{"compound": "ScAlN2", "space_group": "I41/amd", "method": "PBE", "ΔH_f [eV atom⁻¹]": -1.45}
{"compound": "Ga₃AlP₄", "space_group": "P3m1", "system": "uniaxially strained by -2% along [0001]", "method": "GFN1-xTB (tight binding)", "ΔE vs. the undeformed cell [meV per atom]": 3.764, "uniaxial stress σ (positive in tension) [GPa]": -2.706}
{"compound": "HZO (HfZrO₄)", "space_group": "R-3m", "method": "GW (G₀W₀@PBE)", "computed bandgap energy [eV]": 4.92}
{"compound": "HfZr2TiN4", "space_group": "P2/m", "system": "+3.6% biaxial strain in the (001) plane", "method": "PET-OMAD-S (machine-learned potential)", "ΔE vs. the undeformed cell [meV per atom]": 32.31, "⟨σ_∥⟩ (tension positive) [GPa]": 12.89}
{"compound": "W₂MoN₃", "space_group": "Amm2", "system": "+1% biaxial strain parallel to (001)", "method": "WC", "density of states N(E) averaged over approximately E_F ± 0.2 eV [states/eV per atom]": 0.534}
{"compound": "hexagonal La2O3", "space_group": "P-3m1", "experiment": "La2O3 (C-form, Ia-3): optical gap = 5.6 eV (film, onset of strong absorption, UV absorption edge)", "method": "PBEsol0", "computed minimum vertical band gap [eV]": 6.147}
{"compound": "PbBr2", "space_group": "P42/mnm", "experiment": "PbBr2 (Pnma): volume = 30.32 Å³/atom (diffraction)", "method": "PET-MAD-S 1.6 (machine-learned potential)", "volume [A^3/atom]": 38.6}
{"compound": "SnSSe", "system": "sheet", "method": "HSE03", "computed bandgap energy [eV]": 1.51}